DFT results

RbAuF₄ (rubidium gold fluoride) in Immm
functional: optB88-vdW
remark: doubtful: it includes the strain energy of another functional's geometry
formation energy: -1.9 eV/atom

C₃Si₄Sn₃ in R3m
functional: r²SCAN
computed band gap: 0.0 eV

Cd₃ZnO₄ (cadmium zinc oxide) in P-43m, +0.5% biaxial strain in the (110) plane
functional: WC
lowest optical phonon at the zone centre (negative if imaginary): 71.99 cm⁻¹

AlAs₃B₃P in Pm
functional: AM05
formation energy: 0.0 eV/atom

intermetallic MnPd₂Pb in Fm-3m, on the lattice of MnPd2Sn
functional: GGA-PBEsol
density of states within about 0.2 eV of the Fermi level: 0.468 states/eV per atom
mean Fermi velocity: 6.265 10⁵ m/s
spin polarisation near the Fermi level: -15.45 %
largest spin moment on one atom: 3.940 μB

SrCuAsF in P4/nmm, +2.25% shear strain between [100] and [001]
functional: r2SCAN+rVV10
density of states within about 0.2 eV of the Fermi level: 0.352 states/eV per atom
energy relative to the unstrained cell: 1.270 meV/atom
shear stress: 1.017 GPa

S₂SeTe₂Zn₅ in R3m, +1% uniaxial strain along [1-100]
functional: r²SCAN
volume: 24 Å³/atom

delafossite CuGaO2 in R-3m
functional: HISS
computed band gap: 3.5 eV
measured: band gap 2.55 eV (powder, optical absorption)

intermetallic Sc₄Au₃In in R-3m, +1% biaxial strain in the (10-10) plane
functional: GGA-PBEsol
density of states within about 0.2 eV of the Fermi level: 0.822 states/eV per atom
energy relative to the unstrained cell: 1.966 meV/atom
mean in-plane stress, positive in tension: 1.512 GPa

YIn₅O₉ (yttrium indium oxide) in Cm
functional: GGA-PBEsol
hole mass (harmonic mean over directions): 1.280 m_e
highest zone-centre vibration of the computed cell: 620.2 cm⁻¹

AuO₂Sb in P2₁/m
functional: LDA
volume: 15 Å³/atom

HfCo2Ga in Fm-3m
functional: revTPSS
density of states within about 0.2 eV of the Fermi level: 0.351 states/eV per atom
mean Fermi velocity: 4.002 10⁵ m/s
spin polarisation near the Fermi level: 91.52 %
largest spin moment on one atom: 0.613 μB

HfZr₃O₈ (hafnium zirconium oxide) in Pm
functional: r2SCAN+D3(BJ)
remark: doubtful: it includes the strain energy of another functional's geometry
formation energy: -3.7 eV/atom

Ba₄Zr₃PbO₁₂ (barium zirconium lead oxide) in Im-3m
functional: r2SCAN+rVV10
electron effective mass: 0.38 m_e

MgHg₂Te₃ (magnesium mercury telluride) in I-4m2
functional: r²SCAN
remark: without LO-TO splitting
highest zone-center phonon: 255 cm-1

BN in Fmm2, at 0.5 GPa
functional: evGW0@r2SCAN
computed smallest direct gap: 6.667 eV
measured: BN (hexagonal (layered), P63/mmc): smallest direct gap 6.42 eV (film, 300 K, photocurrent excitation spectroscopy)